Calculations on TiMn2NiO6 (space group R3) with DFT-PBEsol yield a G_Hill of 82.19 GPa, a VRH-averaged elastic modulus E of 215.4 GPa, a C11 of 303.9 GPa, a C12 of 127.5 GPa, a C13 of 136.3 GPa and a C33 of 295.4 GPa. With MEAM (force field), we obtain for Ni5Mn (space group Cmmm) a G_Hill of 78.49 GPa, a VRH-averaged elastic modulus E of 205.7 GPa, a ν (Hill average) of 0.310, an aggregate compressional wave velocity V_P of 5.752 km/s, a speed of sound (shear waves, polycrystal) of 3.015 km/s and an elastic Debye temperature θ_D of 449.2 K. Calculations on GaCo4Y4 (space group C2/m) with SevenNet-0 (machine-learned potential) yield a G_Hill of 14.00 GPa, a VRH-averaged elastic modulus E of 39.61 GPa, a ν (Hill average) of 0.414, an aggregate compressional wave velocity V_P of 3.887 km/s, a speed of sound (shear waves, polycrystal) of 1.486 km/s and an elastic Debye temperature θ_D of 187.3 K. Calculations on GaCa2AgTe4 (space group I-42m) with SevenNet-0 (machine-learned potential) yield a G_Hill of 5.99 GPa, a VRH-averaged elastic modulus E of 16.85 GPa, a C11 of 33.72 GPa, a C12 of 27.64 GPa, a C13 of 26.70 GPa and a C33 of 37.85 GPa. Calculations on Sn4NiPd (space group P4/mmm) with SevenNet-l3i5 (machine-learned potential) yield a G_Hill of 14.29 GPa, a VRH-averaged elastic modulus E of 40.28 GPa, a C11 of 94.70 GPa, a C12 of 72.52 GPa, a C13 of 57.85 GPa and a C33 of 103.4 GPa. With DFT-PBEsol, we obtain for Ni6PdFe (space group P4/mmm) a G_Hill of 98.46 GPa, a VRH-averaged elastic modulus E of 257.4 GPa, a C11 of 376.3 GPa, a C12 of 110.1 GPa, a C13 of 182.8 GPa and a C33 of 297.7 GPa. With DFT-r2SCAN, we obtain for zinc-blende CuCl (space group F-43m) a G_Hill of 9.72 GPa, a VRH-averaged elastic modulus E of 27.61 GPa, a C11 of 63.51 GPa, a C12 of 53.80 GPa and a C44 of 15.44 GPa. As measured, it has a shear modulus of 8.9 GPa, a Young's modulus of 24.8 GPa, a C11 of 45.4 GPa (sphalerite), a C12 of 36.3 GPa (single crystal, 300 K) and a C44 of 15.7 GPa (cubic ZnS structure). Calculations on Al8Ni4CoTi (space group P2/m) with MACE-MPA-0 (machine-learned potential) yield a G_Hill of 73.34 GPa, a VRH-averaged elastic modulus E of 186.6 GPa, a ν (Hill average) of 0.272, an aggregate compressional wave velocity V_P of 7.008 km/s, a speed of sound (shear waves, polycrystal) of 3.920 km/s and an elastic Debye temperature θ_D of 540.9 K.